Simulation summary

* CN2NbW2 (P3m1), at 2 GPa: r²SCAN mean atomic volume 12 Å³/atom
* 1T-TaS2 (P-3m1), at 8 GPa: PBE+D3(BJ) (remark: without LO-TO splitting) highest-frequency Γ mode without LO–TO splitting 407 cm⁻¹ [measured: TaS2 (2H, P63/mmc) at ambient pressure: highest zone-centre phonon = 400 cm⁻¹ (Raman spectroscopy)]
* Na2CaNI (P4/mmm), +1.5% uniaxial strain along [100]: PET-OMat-S (machine-learned potential) energy relative to the unstrained structure 0.700 meV per atom, uniaxial normal stress (compression negative) 0.638 GPa
* TNSe, two-dimensional crystal, +4.5% biaxial strain in its plane: MACE-MPA-0 (machine-learned potential) energy relative to the unstrained structure 33.77 meV per atom, average in-plane stress σ2D (+ tensile, − compressive) 3.302 N/m